How well do first-principles methods describe KAu4Sn2 (I-4c2)?

Volume. Calculations give 23.64 Å³/atom with r²SCAN. In the lab it is 22.86 Å³/atom (diffraction).